InNi2Ag3 (space group #187), under biaxial strain of +2% in the (0001) plane by rSCAN → mean density of states in a window of roughly ±0.2 eV centred on E_F 0.584 states/eV per atom
Ni2In-type dicobalt germanide by TPSS → mean density of states in a window of roughly ±0.2 eV centred on E_F 0.963 states/eV per atom
VWN2 (space group #156) by revPBE → mean density of states in a window of roughly ±0.2 eV centred on E_F 0.863 states/eV per atom
Mo (space group P63/mmc) by DFT (PBEsol) → mean density of states in a window of roughly ±0.2 eV centred on E_F 1.316 states/eV per atom, ⟨v_F⟩ 5.152 10⁵ m/s, E − E_fcc 12.95 meV atom⁻¹
Ga2SrH2 (space group #164) by WC → mean density of states in a window of roughly ±0.2 eV centred on E_F 0.051 states/eV per atom
LaTiO3 (space group Pm-3m), on the lattice of LaCoO3 by DFT (PBE) → mean density of states in a window of roughly ±0.2 eV centred on E_F 0.363 states/eV per atom
Sn2CdTe3 (space group #164), fixed CdGe2Te3 cell by rSCAN (remark: doubtful) → mean density of states in a window of roughly ±0.2 eV centred on E_F 0.147 states/eV per atom
SnGe (space group P63mc) by PBE+D3(BJ) (remark: doubtful) → mean density of states in a window of roughly ±0.2 eV centred on E_F 0.028 states/eV per atom
HfZrTi2N4 (space group R3m) by DFT (PBE) → mean density of states in a window of roughly ±0.2 eV centred on E_F 0.355 states/eV per atom
Ga2NP (space group #187) by rev-vdW-DF2 (remark: doubtful) → mean density of states in a window of roughly ±0.2 eV centred on E_F 0.066 states/eV per atom
NbV3C2N2 (space group Pmm2), on the lattice of NbW3C2N2 by DFT (PBE) → mean density of states in a window of roughly ±0.2 eV centred on E_F 0.827 states/eV per atom
Sn2Li2C3 (space group #160) by DFT (PBEsol) → mean density of states in a window of roughly ±0.2 eV centred on E_F 0.325 states/eV per atom
Hf2NbN2 (space group R3m) by DFT-LDA → mean density of states in a window of roughly ±0.2 eV centred on E_F 0.372 states/eV per atom
WTa4N5 (space group #187) by DFT-LDA → mean density of states in a window of roughly ±0.2 eV centred on E_F 0.237 states/eV per atom
AgCsF3 (space group #140), under biaxial strain of +1.6% in the (001) plane by r2SCAN meta-GGA → mean density of states in a window of roughly ±0.2 eV centred on E_F 0.221 states/eV per atom, energy relative to the unstrained structure 0.774 meV atom⁻¹, mean in-plane stress (negative in compression) 0.786 GPa
AgSb2AlTe5 (space group #156) by DFT-LDA → mean density of states in a window of roughly ±0.2 eV centred on E_F 0.206 states/eV per atom
NiCo2Ti (space group #123), (100) plane strained biaxially by +1.6%, remaining dimensions unchanged by DFT (PBEsol) → mean density of states in a window of roughly ±0.2 eV centred on E_F 0.896 states/eV per atom, ⟨v_F⟩ 2.408 10⁵ m/s, DOS spin polarization near E_F -65.65 %, highest spin moment of any atom 0.969 μB, energy relative to the unstrained structure 7.205 meV atom⁻¹, mean in-plane stress (negative in compression) 6.920 GPa
L12 Pt3In (space group Pm-3m) by WC → mean density of states in a window of roughly ±0.2 eV centred on E_F 0.784 states/eV per atom, ⟨v_F⟩ 3.750 10⁵ m/s
CdZnCa4Li2 (space group #166) by DFT (PBE) → mean density of states in a window of roughly ±0.2 eV centred on E_F 0.905 states/eV per atom, G_VRH 15.51 GPa, aggregate Young's modulus Y (VRH) 39.18 GPa, elastic stiffness constant C11 51.75 GPa, elastic stiffness constant C12 17.96 GPa, elastic stiffness constant C13 13.72 GPa
CuCoBC (space group #38) by r2SCAN meta-GGA → mean density of states in a window of roughly ±0.2 eV centred on E_F 0.486 states/eV per atom, ⟨v_F⟩ 2.982 10⁵ m/s
CoPtB2 (space group #119) by DFT (PBEsol) → mean density of states in a window of roughly ±0.2 eV centred on E_F 0.273 states/eV per atom
nickel (Ni) (space group #229) by MS2 → mean density of states in a window of roughly ±0.2 eV centred on E_F 0.824 states/eV per atom, ⟨v_F⟩ 5.187 10⁵ m/s, DOS spin polarization near E_F -56.86 %, highest spin moment of any atom 0.669 μB; vs expt.: Ni (Fm-3m): ordered moment = 0.62 μB (for Ni, neutron scattering)
Pd2Ge (space group #194) by r2SCAN meta-GGA → mean density of states in a window of roughly ±0.2 eV centred on E_F 0.499 states/eV per atom
Hg2SnCdSe4 (space group #47) by WC → mean density of states in a window of roughly ±0.2 eV centred on E_F 0.200 states/eV per atom
SnIn2Cu2Sb (space group #115) by DFT (PBE) → mean density of states in a window of roughly ±0.2 eV centred on E_F 0.319 states/eV per atom
iron platinum (FePt) (space group #166) by MS2 → mean density of states in a window of roughly ±0.2 eV centred on E_F 0.729 states/eV per atom, ⟨v_F⟩ 4.886 10⁵ m/s, DOS spin polarization near E_F -50.46 %, highest spin moment of any atom 2.975 μB; vs expt.: FePt (chemically ordered): ordered moment = 2.8 μB (for Fe, neutron diffraction)
HgIr4Mn2Ge (space group #166) by DFT-LDA → mean density of states in a window of roughly ±0.2 eV centred on E_F 0.629 states/eV per atom, DOS spin polarization near E_F 84.11 %, highest spin moment of any atom 3.307 μB
NiRuHf2 (space group #123) by DFT (PBE) → mean density of states in a window of roughly ±0.2 eV centred on E_F 0.695 states/eV per atom
Ta2LiNaS6 (space group #65) by DFT (PBEsol) → mean density of states in a window of roughly ±0.2 eV centred on E_F 0.185 states/eV per atom
TlGeN2 (space group #194), P = 6 GPa by DFT (PBE) → mean density of states in a window of roughly ±0.2 eV centred on E_F 0.339 states/eV per atom
ScVSn2 (space group Pmn21), no spin by r2SCAN meta-GGA → mean density of states in a window of roughly ±0.2 eV centred on E_F 0.767 states/eV per atom
Ti3P2S3 (space group #189), under biaxial strain of -1.5% in the (0001) plane by DFT (PBE) → mean density of states in a window of roughly ±0.2 eV centred on E_F 0.299 states/eV per atom, energy relative to the unstrained structure 7.383 meV atom⁻¹, mean in-plane stress (negative in compression) -4.683 GPa